Compound & Symmetry & Case & experiment & Method & Remark & Result \\
\hline
Cs2SrMg2S4 & C2/m, No. 12 & (001) biaxial strain, ε = -0.8% & - & MACE-MPA-0+D3(BJ) (machine-learned potential) & - & volume per atom 28.8 A^3/atom \\
SrAu2CuGe & Imm2 & on the lattice of SrAu2AgGe & - & LDA & - & computed bandgap 0.00 eV \\
BAl3N2P2 & P3m1, No. 156 & - & - & r2SCAN+SOC & - & volume per atom 14.2 A^3/atom \\
Zr2AgAl & P4/mmm & - & - & HSE06 & - & lowest zone-centre optic mode frequency (negative when imaginary) 109.3 cm⁻¹ \\
zinc-blende GaN & F-43m, No. 216 & (110) biaxial strain, ε = +1.2% & unstrained GaN (F-43m): highest zone-centre phonon 552 cm⁻¹ & PBEsol & without LO-TO splitting & highest phonon wavenumber at q = 0 (without LO–TO splitting) 525 cm⁻¹ \\
ZrRhPdCu & Pmmm & - & - & r2SCAN+SOC & - & volume per atom 15.1 A^3/atom \\
ordered Si0.5Ge0.5 & Iba2, No. 45 & - & - & PBEsol & - & average DOS within approximately ±0.2 eV of the Fermi level 0.202 states/eV per atom \\
ordered Rb0.8K0.2H & R-3m, No. 166 & - & - & TM & - & computed minimum direct band gap 2.870 eV \\
Na2ZnGeTe4 & I-4, No. 82 & - & - & PBEsol & - & heat of formation -0.43 eV/atom \\
InAl3PSb3 & R3m, No. 160 & - & - & DD-r2SCANH+SOC & - & computed bandgap 0.90 eV \\
BaAg2PtAu & I4mm & on the lattice of BaMg2PtAu & - & PBEsol & - & average DOS within approximately ±0.2 eV of the Fermi level 0.345 states/eV per atom; intraband plasma frequency ωp (isotropic average) 4.248 eV; free-carrier plasma energy in the ab plane 3.901 eV; Drude plasma energy ħω_p along the c axis 4.870 eV; ρ × λ (directional average) 19.34 10⁻¹⁶ Ω m²; ρλ figure of merit for basal-plane transport 23.74 10⁻¹⁶ Ω m² \\
CdZnSeTe & I212121, No. 24 & at 2 GPa & - & PBEsol & - & volume per atom 26.9 A^3/atom \\
Ti3VMo2Ru2N4 & C2 & - & - & r2SCAN & - & ρ 7.688 g/cc; mean NN distance 2.023 Å; length of lattice vector a 5.900 Å; unit cell dimension b 8.006 Å; cell parameter along the c axis 5.895 Å; conventional-cell β 90.01 deg \\
MgLuPt2Al2 & P-3m1, No. 164 & - & - & r2SCAN+rVV10 & - & heat of formation -1.03 eV/atom \\
BaPbTe2 & R3m, No. 160 & - & - & PBEsol & - & Debye temperature from elastic constants 160.1 K \\
LuMoO4Br & P-1, No. 2 & uniaxial [001] strain of -0.8% & - & r2SCAN & - & energy difference ΔE with respect to the unstrained lattice 0.365 meV per atom; stress along the uniaxial loading direction (positive for tension) -0.839 GPa \\